| Crystal | Space group | experimental value | Method | Volume [Å³/atom] |
|---|---|---|---|---|
| As₄CsPd₄Rh₄Zn₂ | P4/mmm | - | optB86b-vdW | 18.1 |
| LaS₃Sb | P2₁/c | - | r2SCAN+rVV10 | 25.7 |
| Cs₂₄Sb₂Sn₇Te₂₃ | P1 | - | HSEsol | 45.9 |
| Al₃As₅CdSn | P1 | - | r2SCAN+rVV10 | 24.6 |
| Ga32As7P24N | P-43m | - | r2SCANh | 20.3 |
| RbS₆Sc₄ | P2₁/m | - | r²SCAN | 24.1 |
| Be₃Cd₂SSe₄ | Cmc2₁ | - | r2SCAN+rVV10 | 20.4 |
| KCa₂Mo₂O₈(OH)·H₂O | Cm | - | HSE | 14.4 |
| AgReTaTi | P4/nmm | - | r²SCAN | 16.3 |
| C₄Hf₇N₅Ta₂ | Fm3̄m | - | r²SCAN | 11.7 |
| Ca₇Ge₂S₆ | R3̄m | - | r2SCAN+rVV10 | 23.0 |
| RbCu9Sn4 | R-3m | - | r2SCAN+rVV10 | 18.2 |
| Cu₂Ni₂SeTe₅ | Pmmn | - | r²SCAN | 23.1 |
| Ni₄SiYb | Cmmm | - | GGA-PBEsol | 13.0 |
| B₂Fe₂Pt | Cmmm | - | r²SCAN | 9.9 |
| Ba₃Nb₂O₉Pd | P3̄m1 | - | r²SCAN | 14.2 |
| AlLi₂O₄Pr | I4̄2m | - | r²SCAN | 11.0 |
| CrNa₆O₈ | P2₁/m | - | HSE | 14.3 |
| AsBiO₃ | P1̄ | - | r²SCAN | 16.2 |
| NaLiBi2Se4 | R-3m | - | r2SCAN+rVV10 | 25.1 |
| Rb3NbTeS3 | Pnma | - | r2SCAN+rVV10 | 34.4 |
| Ca₃Ni₁₃Sr | R3m | - | r²SCAN | 14.8 |
| As₂KSbSc₄Te₂ | R3̄m | - | r²SCAN | 25.8 |
| lanthanum lutetium oxide | Pnma | - | r²SCAN | 14.7 |
| B₈Ni₇Pt₂ | C2/m | - | r²SCAN | 8.8 |
| Ga₃Ni₂ | Cm | Ga3Ni2 (P-3m1): volume = 13.89 Å³/atom (diffraction) | r²SCAN | 13.6 |
| InNaTe₂ | I4/mcm | volume = 31.53 Å³/atom (diffraction) | HSE | 31.6 |
| Ca₃HfP₂Se₂ | Cmmm | - | r2SCAN+rVV10 | 23.1 |
| Ge₂InLa₄NaTe₃ | P3m1 | - | r²SCAN | 34.3 |
| Al₃Pd | Cmcm | - | r²SCAN | 15.6 |
| C₈InNb₁₆PbSi₆ | P6̄2m | - | r²SCAN | 14.5 |
| Bi₄Se | R3̄m | - | r2SCAN+D4 | 34.0 |